Computed values

- YScAuAg in #216, neutral scandium-site vacancy (VSc), 32-atom cell, from the pure elements: PBEsol E_form 1.55 eV
- β-copper gallium oxide: GW (G0W0 from r²SCAN) calculated maximum bandgap in the neighbourhood of the Fermi energy 1.009 eV, calculated electronic gap between occupied and empty levels 1.009 eV [lab value: optical gap = 1.47 eV (at an unstated temperature, by diffuse reflectance, on a powder)]
- TaWSe3Te in P3m1, neutral Te-on-W antisite (next to 6 Se), 36-atom cell, from the pure elements: r2SCAN (remark: doubtful: it includes the strain energy of another functional's geometry) E_form 3.99 eV
- Ta2SnSe4 (100) surface in #44, 3.4 Å film: vdW-DF2 (remark: doubtful) density of states N(E) averaged over approximately E_F ± 0.2 eV 0.675 states/eV per atom
- Rh3Pd (110) surface in #123, 7.6 Å film: GAM (remark: doubtful) density of states N(E) averaged over approximately E_F ± 0.2 eV 2.020 states/eV per atom
- Ir2In3, (0001) film, about 11 Å thick, with Ga for the outermost In: r2SCAN density of states N(E) averaged over approximately E_F ± 0.2 eV 0.465 states/eV per atom
- HfCuZn in #157, palladium atom occupying a copper lattice site (PdCu) (next to 6 Hf and 3 Zn), 1 in 9: BEEF-vdW substitutional energy -0.88 eV
- RbNaHgF6 (11-20) surface in #149, 8.8 Å film: PET-MAD-S 1.6 (machine-learned potential) E_surf 0.33 J/m²
- SrPtZn in #189: PET-OMat-S (machine-learned potential) G_VRH 20.12 GPa, Hill Young's modulus E_H 54.25 GPa, elastic stiffness c11 71.21 GPa, elastic stiffness c12 50.04 GPa, elastic stiffness c13 51.00 GPa, elastic stiffness c33 93.95 GPa
- TaW4S8Se2 in #1, arsenic atom occupying a selenium lattice site (AsSe) (site 2 of 2), 1 in 4: GFN1-xTB (tight binding) (remark: doubtful: the average over energy may be far from the value at the Fermi level itself, and can even change the other way) density of states N(E) averaged over approximately E_F ± 0.4 eV 0.365 states/eV per atom
- Ta3Sn in #123, neutral tin-on-tantalum antisite (SnTa) (site 2 of 2), 32-atom cell, Ta-rich: PBEsol E_form 0.74 eV
- BaIr2BAs in I4mm: r²SCAN+SOC calculated band gap 0.00 eV